ordered Zr0.5Ti0.5O2 (#119) was studied in CHGNet 0.3.0 (machine-learned potential), where its atomic volume equals 13 Å^3/atom. BaPbHfZrO6 (Pmmm) was studied in MACE-MPA-0 (machine-learned potential), where its ΔEf equals -3.0 eV/atom. Within r2SCAN, delta-MoN (#186) (under uniaxial strain of -3% in the [0001] direction) is found to have an atomic volume of 10 Å^3/atom. Experiment gives unstrained MoN (P63mc) a volume of 10.01 Å³/atom (diffraction). cubic CsPbF3 (Pm-3m) (-0.75% biaxial strain in the (001) plane) was studied in MACE-MPA-0 (machine-learned potential), where its atomic volume equals 23 Å^3/atom. In experiments on unstrained CsPbF3 (Pm-3m), the volume is 22.12 Å³/atom (diffraction). Within optB88-vdW, GaScBN3 (P3m1) is found to have an electron band mass of 0.26 m_e. Within PBE, CuZr (#8) is found to have an atomic volume of 18 Å^3/atom. Nb5N6 (P63/mcm) (+1% biaxial strain in the (11-20) plane) was studied in PET-MAD-S 1.6 (machine-learned potential), where its E_strain equals 3.480 meV per atom and its mean in-plane stress (negative in compression) equals 4.973 GPa. Within LDA, Sc2YAlN4 (#8) (lattice parameters set to Sc2AlInN4 values) (remark: doubtful: the gap is so narrow that the bands may be crossed or inverted) is found to have a calculated bandgap of 0.1 eV. Within rSCAN, B2 HfRu is found to have a near-Fermi-level density of states (DOS, window half-width ≈ 0.2 eV) of 0.189 states/eV per atom, an avg. Fermi velocity vF of 7.733 10⁵ m/s, a Voigt–Reuss–Hill shear modulus of 107.7 GPa, a Young's modulus (Voigt–Reuss–Hill average) of 276.3 GPa, a C11 of 413.5 GPa and a C12 of 110.8 GPa. Within rigid-ion Morse (force field), ordered Sn0.25Ge0.25Si0.5O2 (#10) is found to have an atomic volume of 9 Å^3/atom. Within PBE+U, AlCrO3 (#161) is found to have a total magnetic moment per atom of 0.6 μB per atom. ordered PbHf0.5Ti0.5O3 (#160) was studied in PBEsol, where its D_calc equals 9.297 g cm⁻³, its average nearest-neighbor distance equals 2.060 Å, its unit-cell parameter a equals 5.687 Å, its lattice parameter c equals 14.09 Å and its min. NN distance for Pb equals 2.463 Å. Within MACE-MPA-0 (machine-learned potential), Co2PtCuAl2 (#115) is found to have a lowest ω_opt(Γ) (< 0 if imaginary) of -46.53 cm-1. ordered Ta0.5Nb0.5Mo (#35) was studied in MACE-MPA-0 (machine-learned potential), where its lowest ω_opt(Γ) (< 0 if imaginary) equals 87.92 cm-1. Within PW91, BaSnNb2O6 (#123) (under biaxial strain of -3% in the (001) plane) is found to have a near-Fermi-level density of states (DOS, window half-width ≈ 0.2 eV) of 0.302 states/eV per atom. Within GFN1-xTB (tight binding), PtMoSe4 (#164) (remark: doubtful: it relaxed to a cell whose proportions differ from the given one's by over 8%; without LO-TO splitting) is found to have a highest-frequency Γ mode without LO–TO splitting of 219 cm-1.